Computed values

[r²SCAN] Ba2In2O5 [Ima2]: theoretical E_g^dir = 1.404 eV; vs measured: optical gap 2.94 eV (at an unstated temperature, by diffuse reflectance spectroscopy, on a polycrystal)
[r2SCAN+D3(BJ)] Ga2AlP2As [P3m1], +2.4% biaxial strain in the (0001) plane: volume = 21.8 Å^3/atom
[N12] AgPbSeF [P4/nmm], under biaxial strain of -1.5% in the (001) plane, other dimensions fixed: minimum optical phonon frequency ω_min at the Γ point (imaginary modes negative) = 45.25 cm-1, average high-frequency dielectric constant = 10.02, long-wavelength refractive index n_∞ averaged over polarisation directions = 3.165
[GGA-PBEsol] MgAl4As4Se [R3m]: minimum optical phonon frequency ω_min at the Γ point (imaginary modes negative) = 37.99 cm-1, average high-frequency dielectric constant = 8.576, long-wavelength refractive index n_∞ averaged over polarisation directions = 2.929
[r2SCAN+D3(BJ)-ATM] ordered Al0.25Ga0.75O [C2]: ΔH_f = -1.95 eV atom⁻¹
[LAK] Na2Mg2PAs [P4mm] (remark: doubtful: the cell isn't fully relaxed): volume = 21.8 Å^3/atom
[r²SCAN] TiGeTe4 [P2_12_12]: volume = 28.7 Å^3/atom
[GGA-PBEsol] ordered CdS0.75Te0.25 [Amm2]: theoretical energy band gap = 0.19 eV
[MACE-MPA-0 (machine-learned potential)] AlGa3S2Se4 [Cm]: volume = 28.6 Å^3/atom
[DFT-LDA] ScHfN [P-6m2]: N(E) within ~0.2 eV of E_F = 0.367 states/eV per atom
[BLYP] ordered Sn0.5Ge0.5C [Cmmm] (remark: doubtful): average high-frequency dielectric constant = 9.213, long-wavelength refractive index n_∞ averaged over polarisation directions = 3.035
[DFT-LDA] PdRhIn2 [Fm-3m]: volume = 16.2 Å^3/atom
[r²SCAN] TiNbZn2 [P4/mmm], -1% uniaxial strain along [100] (remark: without LO-TO splitting): highest optical phonon frequency at Γ = 296 cm-1
[BEEF-vdW] CaGa2O4 [Fd-3m]: minimum optical phonon frequency ω_min at the Γ point (imaginary modes negative) = 133.8 cm-1
[r²SCAN] V3Nb [P4/mmm]: theoretical energy band gap = 0.00 eV
[PBEsol+DMFT] Zr2Ru3IrSi3 [Amm2]: theoretical energy band gap = 0.00 eV